| Crystal | Symmetry | Case | Theory | Remark | Result | lab value |
|---|---|---|---|---|---|---|
| triclinic Sr8Hg7BeS16 | P-1 | - | r²SCAN | - | shear modulus μ 7 GPa; modulus of elasticity 19 GPa | - |
| trigonal Mg2CdO3 | P-3m1 | (10-12) facet | r²SCAN | - | surface energy σ 0.88 J/m2 | - |
| rhombohedral TlNdTe2 | R-3m | (10-17) facet | r²SCAN+rVV10 | - | surface energy σ 0.42 J/m2 | - |
| tetragonal MgSb2O6 | P4_2/mnm | - | r²SCAN | - | net magnetic moment μ 0.00 Bohr magnetons per atom | - |
| zincospiroffite (Zn2Te3O8) | - | - | r²SCAN | - | volume per atom 14.8 Å^3/atom | volume 14.82 Å³/atom (diffraction) |
| tetragonal TbVO4 | I4_1/amd | - | r²SCAN (on a learned potential's structures, which DFT didn't relax again where its forces were small, with any size correction from that potential's own relaxations) | - | lowest energy barrier for long-range migration of interstitial Cu 0.063 eV | - |
| hexagonal CaLaAl | P6_3/mmc | - | r²SCAN | - | mean energy for a set of vacant lattice sites 1.80 eV | - |
| tetragonal Cu2InBSe4 | I-42m | elements: metals | r²SCAN+rVV10 | - | formation energy E_f of the most favorable swap defect between two different elements 0.90 eV | - |
| AsTeSe2 | P1 | - | r²SCAN+D4 | - | mass density 4.45 g cm⁻³; energy above the convex hull of competing phases 58 meV per atom | - |
| hexagonal Y3InN2 | P6_3/mmc | (10-12) facet | r²SCAN | - | work function 2.98 eV | - |
| paraelectric LiNbO3 | R-3c | - | HSE06 | - | calculated energy gap 3.94 eV | LiNbO3 (R3c): optical gap 3.9 eV (single crystal, 298 K, approximate, absorption edge near 320 nm, undoped, unreduced) |
| orthorhombic RbAgO2 | Cmcm | - | DD-r²SCANH with spin-orbit coupling | - | smallest vertical gap relative to the band gap E_g, both from DD-r2SCANH 0.41 eV | - |
| hexagonal In2Bi | P6_3/mmc | (10-12) facet | r²SCAN+rVV10 | - | work function 4.10 eV | - |
| monoclinic FeNb4V3Se20 | Pm | - | r²SCAN+rVV10 | - | formation energy from the elements -0.77 eV/atom | - |
| hexagonal SrRh2Ga3 | P6/mmm | - | r²SCAN | - | calculated energy gap 0.00 eV | - |
| thortveitite (Sc2Si2O7) | - | (110) facet | band alignment (HSE06, as a correction to r²SCAN) | - | HSE06 CBO vs. GaN 0.89 eV; HSE06 valence band offset (hole barrier) from GaN 2.30 eV; minimum carrier injection barrier from GaN at the lowest-energy surface in HSE06 0.89 eV | - |
| tetragonal Ti4NiBi2 | I4/mcm | - | r²SCAN | - | volume per atom 19.4 Å^3/atom | - |
| Hf2NiGa3 | Cm | - | r²SCAN | - | net magnetic moment μ 0.00 Bohr magnetons per atom | - |
| tetragonal LuZr5Ge4 | P4/m | - | r²SCAN | - | mass density 7.70 g cm⁻³; energy above the convex hull of competing phases 40 meV per atom; crystal binding energy relative to isolated atoms 5.68 eV/atom; DOS(E_F) 0.67 per eV per atom | - |
| tetragonal KLi3SiO4 | I4/m | - | r²SCAN | - | bulk modulus K 72 GPa | - |
| base-centered orthorhombic (BCO) TiNi | - | (130) facet, NM calculation | r²SCAN | - | surface energy σ 2.32 J/m2 | - |
| Hf2PbC MAX phase | - | - | r²SCAN+rVV10 | - | shear modulus μ 87 GPa; modulus of elasticity 215 GPa | - |
| rhombohedral Ra4SrZr5O15 | R-3m | - | HSE06 | - | calculated energy gap 4.71 eV | - |
| ZnSn2O5 | Cmcm | Ir on Sn's site | r²SCAN, against HSE06's band edges | - | donor energy level below the bottom of the conduction band 1.10 eV; trap depth of the deepest defect level, relative to the nearest band edge 1.10 eV | - |
| MnNiAs | Pnma | (101) surface | r²SCAN | - | work function 4.08 eV | - |
| cubic La3Au3Bi4 | I-43d | - | r²SCAN | - | formation energy from the elements -0.94 eV/atom | - |
| SrCaTi2O6 | Amm2 | - | HSE06 | - | formation energy from the elements -3.26 eV/atom | - |
| tetragonal WSi2 | - | - | PBEsol | - | bulk modulus K 234 GPa | bulk modulus 222 GPa |
| tetragonal Ga4GeSb2Te | I-42m | substitutional zinc impurity at the gallium site (Zn(Ga)) | the study of a defect (r²SCAN, against HSE06's band edges) | - | ΔH_f of the defect at E_F = E_VBM + E_g/2 in its most favorable growth limit 0.41 eV | - |
| monoclinic Ba24HoSc23O60 | Pm | - | r²SCAN | 4f moments left out | net magnetic moment μ 0.00 Bohr magnetons per atom | - |
| Ti2InN | P63/mmc | (0001) surface | r²SCAN | - | surface energy σ 1.92 J/m2 | - |
| rhombohedral Bi2Ge3Te6 | R3m | - | HSE06 | - | calculated energy gap 0.00 eV | Bi2Ge3Te6 (R-3m): band gap 0.24 eV (0 K, intrinsic conductivity against temperature) |